compound & space group & system & measured & functional & mean atomic volume [Å^3/atom] \\
\hline
Mo2OP2 & R-3m & - & - & DFT (LDA) & 17.3 \\
Pt & Fm-3m & - & volume = 15.09 Å³/atom (diffraction) & DFT-PBEsol & 15.0 \\
S3SnTeZr & P1 & m/n superlattice, m = 3, n = 3 & - & DFT (r2SCAN) & 33.2 \\
HfN4Nb2Zr & Pmc21 & m/n superlattice, m = 2, n = 2 & - & PET-OMat-S (machine-learned potential) & 11.4 \\
AlBGa2P4 & Pm & - & - & PET-OMAD-S (machine-learned potential) & 17.8 \\
AgNbO3 (silver niobium oxide) & R-3c & - & AgNbO3 (Pbcm): volume = 12.15 Å³/atom (292 K, diffraction) & MACE-MPA-0 (machine-learned potential) & 12.6 \\
Al2As2InP & Imm2 & - & - & PET-OMAD-S (machine-learned potential) & 23.6 \\
TiAu & P-6m2 & 1 + 1 superlattice & TiAu (Pm-3m): volume = 17.23 Å³/atom (diffraction) & MACE-MPA-0 (machine-learned potential) & 17.3 \\
Al4CuNiRhRu & Pmm2 & m/n superlattice, m = 1, n = 1 & - & PET-OMat-S (machine-learned potential) & 13.1 \\
Al10NbW & P312 & m/n superlattice, m = 1, n = 1 & - & DFT-PBEsol & 15.6 \\
NbP2Ta & Imm2 & - & - & DFT-PBE & 16.0 \\
Mo2Se3Te & P3m1 & - & - & PBE+D3(BJ) & 20.8 \\
Cd2MgO4Zn & P-4m2 & m/n superlattice, m = 2, n = 2 & - & SevenNet-0 (machine-learned potential) & 14.6 \\
AlBNP & P3m1 & - & - & DFT-PBEsol & 11.4 \\
AsGa2P & P-4m2 & - & - & GFN1-xTB (tight binding) & 23.2 \\
wurtzite magnesium selenide & - & - & - & PET-OMat-S (machine-learned potential) & 27.0 \\
Al4NiRhRu2 & Pmm2 & - & - & DFT (r2SCAN) & 12.9 \\
GaAlAs2 & Pmc21 & - & - & GFN1-xTB (tight binding) & 22.8 \\
Ag3Au3Li2 & P-6m2 & m/n superlattice, m = 1, n = 1 & - & PET-MAD-S 1.6 (machine-learned potential) & 16.5 \\
HfS4Zr & P-3m1 & m/n superlattice, m = 3, n = 3 & - & PET-OMat-S+D3(BJ) (machine-learned potential) & 21.7 \\
CdCl4Mg & C2/m & - & - & PBE+D3 & 24.0 \\
SiSe2 & Ibam & - & volume = 28.25 Å³/atom (diffraction) & MACE-MPA-0+D3(BJ) (machine-learned potential) & 28.5 \\
AgGaSTe & P3m1 & - & - & DFT-PBEsol & 20.6 \\
CHfNTi & P-6m2 & m/n superlattice, m = 2, n = 2 & - & MACE-MPA-0 (machine-learned potential) & 11.1 \\